DFT results

- tetragonal Mg-Sc-Rh compound Mg₃Sc₂Rh (space group P4/mmm, No. 123): DFT-r2SCAN ΔE_f -0.39 eV per atom
- tetragonal Sc-Co-Pt compound Sc₅Co₄Pt (space group P4/mmm, No. 123): DFT-r2SCAN ΔE_f -0.54 eV per atom
- hexagonal silver thallium telluride (AgTlTe) (space group P6̄m2, No. 187): optB86b-vdW (remark: doubtful: it includes the strain energy of another functional's geometry) ΔE_f -0.14 eV per atom; vs experiment: AgTlTe (Pnma): formation enthalpy -64 kJ/mol (at 298 K, by electromotive force measurements)
- ScGa3Al2 (space group P-3m1): MACE-MPA-0 (machine-learned potential) (remark: doubtful: it relaxed to a cell whose proportions differ from the given one's by over 8%) ΔE_f -0.25 eV per atom
- tetragonal Mo-Co-Ni-Al compound Mo₂Co₅NiAl₄ (space group I4/mmm, No. 139): DFT-r2SCAN ΔE_f -0.31 eV per atom
- orthorhombic Zr-In compound Zr₃In (space group Pmmm, No. 47): r²SCAN-L ΔE_f -0.19 eV per atom
- monoclinic CsRbSb₂F₈ (space group C2, No. 5): DFT-r2SCAN ΔE_f -2.72 eV per atom
- rhombohedral Bi₂AsS (space group R3̄m, No. 166): PET-MAD-S 1.6 (machine-learned potential) (remark: doubtful: it relaxed to a cell whose proportions differ from the given one's by over 8%) ΔE_f -0.09 eV per atom
- Zn2TiO4 (space group P-3m1): DFT-PBEsol ΔE_f -2.02 eV per atom; vs experiment: Zn2TiO4 (alloy, Fd-3m): formation enthalpy -1652 kJ/mol (298.15 K, critical compilation of thermochemical measurements)
- trigonal vanadium nitride (V₆N) (space group P3̄1m, No. 162): SCAN ΔE_f -0.33 eV per atom
- SiGe3S8 (space group I-42m): HSE06+D3(BJ) ΔE_f -0.57 eV per atom
- Li2ScGaTe4 (space group I-4): r²SCAN+D3(BJ)-ATM ΔE_f -0.95 eV per atom
- tetragonal Hf-Zr-Zn-In compound HfZr₃Zn₂In₂ (space group I4mm, No. 107): DFT-PBEsol ΔE_f -0.30 eV per atom
- CaMnS2O8 (space group C2/m): DFT-PBEsol ΔE_f -1.88 eV per atom
- orthorhombic K₂Ca₂I₅Br (space group Amm2, No. 38): PET-OMat-S+D3(BJ) (machine-learned potential) ΔE_f -1.94 eV per atom
- monoclinic yttrium tantalum niobium oxide (Y₂TaNbO₈) (space group P2, No. 3): DFT (LDA) (remark: doubtful: it includes the strain energy of another functional's geometry) ΔE_f -3.63 eV per atom